First-principles data

KRb3Pt2H4 (P-4m2), -0.8% uniaxial strain along [100]; r²SCAN (remark: without LO-TO splitting); top optical phonon 2014 cm⁻¹
ordered MgS₀.₂₅Se₀.₇₅ (Pm3̄m), uniaxial [110] strain of -1.6%; GGA-PBEsol (remark: without LO-TO splitting); top optical phonon 254 cm⁻¹
La₄Se₃O₄ (Amm2), ε_biax = -1.6% in the (010) plane; r²SCAN (remark: without LO-TO splitting); top optical phonon 486 cm⁻¹
CuPS3 (P42/mnm), at 2 GPa; r2SCAN+D4 (remark: without LO-TO splitting); top optical phonon 583 cm⁻¹
2H-gallium phosphide, under 0.5 GPa; PBEsol+D4 (remark: without LO-TO splitting); top optical phonon 379 cm⁻¹ [measured: GaP (zincblende, F-43m) at ambient pressure: highest zone-centre phonon = 365 cm⁻¹ (quoted experimental phonon frequency)]
intermetallic RuCuAl (P3̄m1); GGA-PBEsol (remark: without LO-TO splitting); top optical phonon 360 cm⁻¹
ordered Hg₀.₅Mg₀.₅Se₀.₇₅Te₀.₂₅ (P4̄m2); r²SCAN (remark: without LO-TO splitting); top optical phonon 293 cm⁻¹
Ru4NiPdAl4 (Amm2), -1.5% uniaxial strain along [001], other dimensions held; GGA-PBEsol (remark: without LO-TO splitting); top optical phonon 379 cm⁻¹
CrB-type niobium monoboride, +3% shear deformation between [001] and [010]; HSE (remark: without LO-TO splitting); top optical phonon 633 cm⁻¹
CsKLi₂ZrSe₄ (P2), uniaxial [100] strain of -3%; GGA-PBEsol (remark: without LO-TO splitting); top optical phonon 439 cm⁻¹
chromium silver telluride (CrAg₃Te₄) (P4̄3m); LDA (remark: without LO-TO splitting); top optical phonon 235 cm⁻¹
D03 Cu₃Al, ε_biax = +1% in the (111) plane; r²SCAN (remark: without LO-TO splitting); top optical phonon 303 cm⁻¹
cesium gold cadmium telluride (CsAuCdTe₂) (Cmme); r²SCAN (remark: without LO-TO splitting); top optical phonon 191 cm⁻¹
In₄Al₂AsBi₅ (P3m1); r²SCAN (remark: without LO-TO splitting); top optical phonon 278 cm⁻¹
SrBeSbH (P3m1); HSE (remark: without LO-TO splitting); top optical phonon 1507 cm⁻¹
yttrium zirconium phosphide (Y₂ZrP₃) (I4/mmm), ε_biax = +0.5% in the (001) plane; PET-OMat-S (machine-learned potential) (remark: without LO-TO splitting); top optical phonon 325 cm⁻¹